Computed values

Compound  Symmetry  Functional  Remark  E_form [eV atom⁻¹]  expt.
LaBiAl2O6  P4_2/mcm  PBE  doubtful: it includes the strain energy of another functional's geometry  -2.68  -
Pt4AgCuIn2  P4/mmm  PET-OMat-S (machine-learned potential)  -  -0.34  -
SnPSe3  P2_1/c  PBE  -  -0.25  -
VMn2  P6_3/mmc  PBEsol  -  -0.16  -
HfPtSe4  P2/m  SevenNet-0+D3(BJ) (machine-learned potential)  -  -0.81  -
Mg6LuSc  P-6m2  rVV10  -  -0.03  -
AlB5P6  P-6m2  PET-OMAD-S+D3(BJ) (machine-learned potential)  -  0.41  -
Hf2MoNbN4  P-6m2  r²SCAN  -  -1.32  -
Na2SnCSiO7  P2_1/m  r²SCAN  doubtful: it includes the strain energy of another functional's geometry  -2.18  -
Sc2CO  R3m  PBE  -  -1.57  -
B3PSb2  I-4m2  r²SCAN  doubtful: it includes the strain energy of another functional's geometry  0.19  -
Ca3MnAg5  R-3  PBE  -  -0.16  -
AlTaO4 (aluminum orthotantalate)  P2/c  PBEsol  -  -3.03  -
BaAu4Sb2  R-3m  RPBE+D3  doubtful: it includes the strain energy of another functional's geometry  -0.32  -
MgZn3S2Te2  P3m1  r²SCAN  -  -0.88  -
HfFe6Si6  P6/mmm  r²SCAN  not the ground state; doubtful: it includes the strain energy of another functional's geometry  -0.35  -
ZrNb3Si4  Pmm2  LDA  doubtful: it includes the strain energy of another functional's geometry  -0.45  -
AgCu2In  Pm  PBE  -  0.04  -
Sr2BiNbS6  P4/mmm  PBEsol  doubtful: it includes the strain energy of another functional's geometry  -1.09  -
Mg5ZnS6  Cmmm  PBE+D4  -  -1.45  -
ordered InAs0.25Sb0.75  Amm2  PBEsol  -  -0.09  -
RbCoSnF7  Cmcm  PBE+U  -  -2.74  -
SeSi3O8  C2  PBEsol  -  -2.25  -
PdFe3  Fm-3m  PBEsol  -  0.10  -
NbW  Cmmm  PET-OMat-S (machine-learned potential)  -  -0.03  -
SrPbZrTiO6  I-4  SevenNet-l3i5 (machine-learned potential)  -  -2.77  -
ordered Hf0.25Zr0.75O2  C2/m  PBE  -  -3.39  -
HgBe3S3Se  P3m1  WC  -  -0.70  -
ordered Hf0.5Ti0.5O2  R-3m  TPSS  doubtful: it includes the strain energy of another functional's geometry  -3.18  HfTiO4 (orthorhombic alpha-PbO2 type, disordered, Pbcn): formation enthalpy = -2034 kJ/mol, or -3.513 eV/atom (powder, 298 K, oxide-melt solution calorimetry with tabulated oxide enthalpies)
GeSb2S2Te2  R3m  LDA  doubtful: it includes the strain energy of another functional's geometry  -0.14  -
Sc5Al2N7  C2/m  SevenNet-l3i5 (machine-learned potential)  -  -1.68  -
Mg8SnSiGe2  I4/mmm  optB88-vdW  doubtful: it includes the strain energy of another functional's geometry  -0.27  -